Simulation summary

Calculations on a neutral O-site vacancy (site 1 of 3) in ZrSn3O8 in Immm (24-atom simulation cell) with DFT-r2SCAN yield a theoretical maximum bandgap in the neighbourhood of the Fermi energy of 0.797 eV and a theoretical ε(lowest unoccupied) − ε(highest occupied) of 0.797 eV. With SevenNet-0 (machine-learned potential), we obtain for Si on the In site (4-fold site) in In2CS in P3m1 ((0001) biaxial strain ε∥ = +1% (ordered-cell indexing), 1 of 18 sublattice sites) a substitution energy E_sub of -0.32 eV. With DFT (LDA), we obtain for GeSb2STe3 in R3m a GH of 28.82 GPa, a Young's modulus E in the Hill approximation of 71.69 GPa, a second-order elastic constant C11 of 93.96 GPa, a second-order elastic constant C12 of 26.81 GPa, a second-order elastic constant C13 of 31.28 GPa and a second-order elastic constant C33 of 60.18 GPa. Calculations on Sn on the Ga site in ordered Ga0.5Al0.5N in R3m (1/7 substitution) with DFT-PBE yield an a-axis length of 3.193 Å, a c of 15.70 Å, an average nearest-neighbor distance at the 4-coordinate dopant site of 2.112 Å and a relative change in mean atomic volume of 3.151 %. With DFT (LDA), we obtain for As substituting for Se (next to 3 W) in WMoSe4 in P-6m2 (1 in 16) a theoretical maximum bandgap in the neighbourhood of the Fermi energy of 0.573 eV and a theoretical ε(lowest unoccupied) − ε(highest occupied) of 0.000 eV. Experiment gives Mo0.5W0.5Se2 (monolayer, P63/mmc) an optical gap of 1.57 eV (monolayer, 300 K, photoluminescence). Calculations on the (11-20) surface of Ge3SSeTe in P3m1 (6.0 Å film) with DFT-PBEsol yield an average nearest-neighbour interatomic distance of 2.479 Å, a slab thickness d between the centres of the outermost atoms of 4.121 Å and a min. internuclear distance of 2.228 Å. With DFT (LDA), we obtain for MgGeTi2O6 in R3 a V/N of 10.6 Å^3/atom. Calculations on CsCl-type IrGa(110) in Pm-3m (10.8 Å thick) with PET-OMat-S (machine-learned potential) yield a surface energy per unit area of 1.07 J/m^2. With DFT-PBEsol, we obtain for Cu3Au-type PdCu3(111) (10.6 Å thick) a surface energy per unit area of 1.64 J/m^2. With DFT (LDA), we obtain for AuCu3-type ScIn3 (remark: doubtful) an electronic DOS in a window of about ±0.2 eV centered on the Fermi energy of 0.518 states/eV per atom and a mean carrier speed at the Fermi energy of 5.694 10⁵ m/s. With PET-OMat-S (machine-learned potential), we obtain for Bi on the Te site in TaMoSe3Te in P3m1 (1/4 substitution) (remark: doubtful: it includes the strain energy of another functional's geometry) a substitution energy E_sub of 1.16 eV. With PET-OMat-S+D3(BJ) (machine-learned potential), we obtain for a neutral Mg-site vacancy in magnesium oxide in Fm-3m (54-atom host supercell, Mg-rich regime) a formation enthalpy of 8.58 eV.